Crystal  Symmetry  Case  Functional  Remark  Result  experimental value
ordered Cd2MnSe1.5Te1.5  Pm, monoclinic  -  RPBE  -  magnetic moment 0.83 μB/atom  -
HfZr2CrF12  R-3m  -  DFT (PBEsol)  -  atomic volume 17.9 Å3/atom  -
w-BN  P63mc  +1.5% biaxial strain in the (0001) plane, other dimensions held  HSE06@PBE  -  calculated band gap E_g 6.71 eV  unstrained BN (hexagonal (hBN), P63/mmc): optical gap 5.9 eV (electron energy loss spectroscopy)
ordered PtTe0.5Se1.5  P2/m, monoclinic  -  PBE+D3(BJ)  doubtful  density of electronic states g(E) within roughly 0.4 eV on either side of the Fermi level 0.293 states/eV per atom  -
PrN  Fm-3m, cubic  -  DFT (PBE)  -  K_0 118 GPa  -
KCl  -  -  PET-OMAD-S (machine-learned potential)  -  atomic volume 30.4 Å3/atom  volume 31.08 Å³/atom (298 K, diffraction)
BaTiO3  Amm2  -1.2% biaxial strain in the (100) plane  revPBE  -  strain energy E_s 1.387 meV/atom; average in-plane stress (σ_xx + σ_yy)/2 (tensile > 0) -1.288 GPa  -
Hf3Ti4N7  R-3m, rhombohedral  external pressure of 8 GPa  SCAN  -  density of electronic states g(E) within roughly 0.4 eV on either side of the Fermi level 0.349 states/eV per atom  -
Co2FeAl  P4/mmm, tetragonal  -  DFT (PBEsol)  -  average Fermi velocity 4.421 10⁵ m/s; maximum atom-resolved spin moment 2.757 μ_B  CoFe0.5Al0.5 (Pm-3m): ordered moment 2.68 μB (film, 10 nm, for Fe, 300 K, XMCD sum rules)
ordered W0.5Mo0.5S2  P-6m2, hexagonal  under biaxial strain of +1.5% in the (0001) plane  GFN1-xTB (tight binding)  doubtful: it relaxed to a cell whose proportions differ from the given one's by over 8%  CBM effective mass 0.80 mₑ  -
ZrSn2GeSi2N8  Pm  -  DFT (PBE)  -  d_min(Ge–first shell) 1.837 Å; distance from germanium to the furthest atom in its first coordination sphere 1.908 Å  -
Cd6Se5Te  P3m1  -  r2SCAN meta-GGA  -  atomic volume 29.9 Å3/atom  -